With HSE06, we obtain for Sr5CaSi2O10 (P4/mcc) a volume of 14.0 Å³ per atom.

With r2SCAN+U, we obtain for Li3Zn14Ni13Si2O32 (C2/m) a volume of 9.3 Å³ per atom.

With HSEsol, we obtain for Ba2O(O2) (I41/amd) a volume of 17.8 Å³ per atom.

Calculations on Ba7Bi4Al4O7 (P-31c) with r2SCAN yield a volume of 28.2 Å³ per atom.

With r2SCAN+rVV10, we obtain for hexagonal NaAgSc2O4 (P63/mmc) a volume of 12.5 Å³ per atom.

With r2SCAN, we obtain for orthorhombic RuO2 (Pbcn) a volume of 10.3 Å³ per atom. In the lab, RuO2 (P42/mnm) shows a volume of 10.46 Å³/atom (diffraction).

With r2SCAN, we obtain for Hf3Sn2B3 (Imma) a volume of 16.1 Å³ per atom.

Calculations on orthorhombic CsNdZnTe3 (Cmcm) with r2SCAN yield a volume of 38.6 Å³ per atom. As measured, it has a volume of 36.83 Å³/atom (153 K, diffraction).